First-principles data

At the LDA level, TaMo2CrN4 (space group P3m1) (at 6 GPa) (remark: doubtful) shows a volume of 9.3 Å³/atom.
According to PBEsol, PbPdRuZn (space group P4mm) ((001) biaxial strain, ε = -0.8%) has a volume of 15.9 Å³/atom.
According to PET-MAD-S 1.6 (machine-learned potential), ordered Ga0.5Al0.5P (space group P3m1) has a volume of 20.4 Å³/atom.
According to r2SCAN, AuCd (space group P-6m2) has a volume of 19.2 Å³/atom. As measured, AuCd (Pm-3m) has a volume of 18.30 Å³/atom (diffraction).
At the GFN1-xTB (tight binding) level, SiC (space group R3m) shows a volume of 12.1 Å³/atom. When SiC (P3m1) is measured, the volume is 10.33 Å³/atom (diffraction).
At the PBE level, Co4Fe2GeIn (space group P4/nmm) shows a volume of 12.6 Å³/atom.
At the r2SCAN level, AlGa2N4Y (space group I-4) shows a volume of 12.6 Å³/atom.
At the LDA level, Ti2HfMoSi4 (space group Pmm2) (remark: doubtful: it relaxed to a cell whose proportions differ from the given one's by over 8%) shows a volume of 14.6 Å³/atom.
According to PBEsol, TaTi2Co6 (space group C222) has a volume of 12.0 Å³/atom.
According to PBEsol, Ag2AuBi (space group F-43m) has a volume of 20.0 Å³/atom.
According to PBE, Ta4VCN4 (space group Cm) (-1.5% uniaxial strain along [001]) has a volume of 10.6 Å³/atom.
At the BLYP+D3(BJ) level, cubic dicalcium silicide shows a volume of 28.8 Å³/atom.
At the PBE+D3(BJ) level, antimony sulfide (Sb2S3) (space group C2/m) ((001) biaxial strain, ε = +3%) shows a volume of 24.5 Å³/atom. In the lab, unstrained Sb2S3 (Pnma) shows a volume of 24.33 Å³/atom (225 K, diffraction).
At the LDA level, S5Se3Sn2W2 (space group Cm) shows a volume of 21.4 Å³/atom.
According to PBEsol, Ge2MgO7Sr2 (space group P-42_1m) has a volume of 14.7 Å³/atom.
At the WC level, cubic double perovskite barium zinc tungstate (uniaxial strain ε = +2.4% along [110]) shows a volume of 13.5 Å³/atom. Experimentally, unstrained Ba2ZnWO6 (Fm-3m) has a volume of 13.37 Å³/atom (diffraction).
At the PBE level, MgSi8Ta11 (space group P4/m) shows a volume of 15.9 Å³/atom.
At the r2SCAN level, Hg2MgTe3 (space group I-4m2) (uniaxial strain ε = -1.6% along [110]) shows a volume of 34.8 Å³/atom.
At the r2SCAN level, ordered AlP0.5As0.5 (space group P-4m2) shows a volume of 21.6 Å³/atom.
According to SevenNet-0 (machine-learned potential), Ga3PSb2 (space group P3m1) has a volume of 26.7 Å³/atom.
At the Stillinger-Weber (force field) level, ordered CdSe0.5Te0.5 (space group R3m) shows a volume of 30.7 Å³/atom.
At the PET-OMAD-S (machine-learned potential) level, AlN3ScY (space group C2/m) (under 1.5 GPa) shows a volume of 11.3 Å³/atom.
At the rVV10 level, tin monoxide (SnO) (space group Pmn2_1) (under 1 GPa) shows a volume of 18.8 Å³/atom. Measurements on SnO (P4/nmm) at ambient pressure find a volume of 17.48 Å³/atom (diffraction).
According to Tersoff (force field), ordered Si0.5Ge0.5 (space group P3m1) (uniaxial strain ε = +2% along [0001]) has a volume of 21.5 Å³/atom.